First-principles data

Q: What does MACE-MPA-0 (machine-learned potential) give for the (11-20) surface of Hg2SeTe (P3m1) (6.9 Å film)?
A: The E_surf is 0.08 J m-2.

Task: estimate the GGA-PBE result for a neutral vacancy on the antimony sublattice (site 2 of 4) in ordered Sb2Se0.5Te2.5 (P1) (30-atom cell).
Answer: mean outward displacement of first-shell atoms from the defect site 0.086 angstrom and largest displacement magnitude among host-lattice atoms 0.268 angstrom

Q: What does GGA-PBEsol give for a (110) film of PdAu (about 10 Å thick ({100} on the underlying cubic axes), with Pt for the outermost Au)?
A: The DOS within ~0.2 eV of EF is 1.463 states/eV per atom.

Task: estimate the optB88-vdW result for a sheet of MoReS2Se2 (Cm) (1 layer) (remark: doubtful: it includes the strain energy of another functional's geometry).
Answer: enthalpy of formation -0.47 eV atom⁻¹

Q: What does r²SCAN give for HgCd2ZnO4 (P3m1) (remark: doubtful: it includes the strain energy of another functional's geometry)?
A: The enthalpy of formation is -1.00 eV atom⁻¹.

Q: What does GGA-PBE give for a (100)-oriented surface of theta-aluminium oxide (11.6 Å film)?
A: The ionization potential is 6.93 eV.

Task: estimate the GGA-PBEsol result for a neutral gallium interstitial in lacunar spinel GaNb4Se8 (26-atom cell).
Answer: largest displacement magnitude among host-lattice atoms 0.293 angstrom

Task: estimate the rev-vdW-DF2 result for a neutral vacancy on the tellurium sublattice (site 3 of 6) in Mo4SSeTe6 (Pm) (24-atom cell, from the pure elements).
Answer: defect formation enthalpy ΔHf 2.62 eV

When MgSiO3 (R-3) is measured, the highest zone-centre phonon is 802 cm⁻¹ (powder, 293 K, Raman spectroscopy).
Q: What does MACE-MPA-0 (machine-learned potential) give for MgSiO3 (C2/m) (remark: without LO-TO splitting)?
A: The top zone-centre optical mode is 951 cm^-1.

Q: What does GGA-PBEsol give for La3GaBr3 (Pm-3m)?
A: The enthalpy of formation is -1.51 eV atom⁻¹.

Task: estimate the LAK result for a sheet of WSSe (R3m) (2 layers) (remark: doubtful).
Answer: ionization potential 4.38 eV

Measurements on bulk GaSb (sphalerite, F-43m) find a band gap of 0.72 eV (at Γ).
Q: What does GGA-PBE give for a (110)-oriented surface of gallium(III) antimonide (6.6 Å film)?
A: The calculated minimum direct energy gap is 0.537 eV.

Task: estimate the GGA-PBEsol result for a (11-20)-oriented surface of LuCuS2 (P3m1) (7.6 Å film).
Answer: average nearest-neighbor distance ⟨dNN⟩ 2.317 angstrom, geometric slab thickness excluding atomic radii 6.131 angstrom and shortest nearest-neighbor distance 2.209 angstrom

Q: What does GGA-PBE give for the (110) surface of CuZnSn (Fmmm) (9.1 Å film)?
A: The average nearest-neighbor distance ⟨dNN⟩ is 2.586 angstrom, the geometric slab thickness excluding atomic radii is 8.350 angstrom and the shortest nearest-neighbor distance is 2.451 angstrom.

Task: estimate the rVV10 result for InAl2P3 (P3m1).
Answer: calculated maximum bandgap in the neighbourhood of the Fermi energy 1.311 eV and calculated E_gap (HOMO-LUMO) 1.311 eV

Task: estimate the PW91 result for a (11-20) slab of magnesium selenide (about 8 Å thick).
Answer: E_vac − E_CBM 3.54 eV

Task: estimate the revTPSS result for a carbon dopant on a nitrogen site in Na2NBr (P-6m2) (1 in 8).
Answer: DOS within ~0.4 eV of EF 0.266 states/eV per atom

Q: What does GGA-PBEsol give for a sulfur dopant on a chlorine site in Cs4ZnCl6 (Im-3m) (1 in 18)?
A: The total spin magnetic moment of the cell is 1.002 μ_B and the maximum spin magnetic moment on a single atom is 0.467 μ_B.

Task: estimate the SevenNet-l3i5 (machine-learned potential) result for PdAu7 (Fm-3m).
Answer: V/N 17.8 Å3/atom

Q: What does HSEsol give for a (100)-oriented surface of LiCuS2 (Pnnm) (11.7 Å film)?
A: The calculated electronic band gap is 1.11 eV.

Task: estimate the GGA-PBEsol result for LaAgO2 (R-3m).
Answer: a-axis length 3.799 angstrom, length of lattice vector c 18.23 angstrom, calculated density 6.093 g/cm³, average nearest-neighbor distance ⟨dNN⟩ 2.120 angstrom and shortest nearest-neighbor distance 2.021 angstrom

Task: estimate the GGA-PBE result for a (001)-oriented surface of monoclinic hafnium dioxide (7.9 Å film) (remark: doubtful: the cells may differ in a second way, such as a distortion that only some of them made, so their differences needn't come from the stated change).
Answer: ionization potential 7.16 eV

Task: estimate the GLLB-SC result for Re3Te2Se2Br (P-1).
Answer: calculated minimum direct energy gap 1.089 eV

Q: What does RPBE give for a neutral vacancy on the phosphorus sublattice (site 5 of 5) in In2Ga4P5As (Pm) (24-atom cell)?
A: The calculated E_gap (HOMO-LUMO) is 0.000 eV.

Q: What does GGA-PBEsol give for a (10-10)-oriented surface of hcp aluminium (P63/mmc) (4.9 Å film)?
A: The DOS within ~0.2 eV of EF is 0.485 states/eV per atom.

Q: What does GGA-PBE give for a neutral N vacancy (next to 3 In and 3 Sc) in ScInAlN3 (P3m1) (24-atom cell)?
A: The mean outward displacement of first-shell atoms from the defect site is -0.004 angstrom and the largest displacement magnitude among host-lattice atoms is 0.068 angstrom.

Q: What does PBE+D3(BJ) give for a freestanding sheet of InSbTe3 (R3m) (1 layer)?
A: The cleaving energy is 0.46 J m-2.

Task: estimate the rVV10 result for a freestanding sheet of CdI2-type hafnium(IV) selenide (4 layers).
Answer: cleaving energy 0.41 J m-2

Task: estimate the DFT-LDA result for NaLaZnCd3P4 (Pm).
Answer: orientationally averaged effective hole mass (harmonic average) 0.201 m_0

Task: estimate the optB88-vdW result for a neutral vacancy on the barium sublattice in cubic perovskite barium titanium oxide (40-atom cell).
Answer: total spin magnetic moment of the cell 0.009 μ_B and maximum spin magnetic moment on a single atom 0.000 μ_B

In the lab, ZnS (phase not stated) shows an ionisation energy of 7.5 eV (photothreshold).
Task: estimate the GGA-PBE result for a (11-20)-oriented surface of 4H-zinc(II) sulfide (9.5 Å film).
Answer: ionization potential 6.17 eV

Q: What does optB86b-vdW give for a freestanding sheet of ordered SnSe0.25S1.75 (P3m1) (2 layers) (remark: doubtful)?
A: The E_vac − E_CBM is 5.34 eV.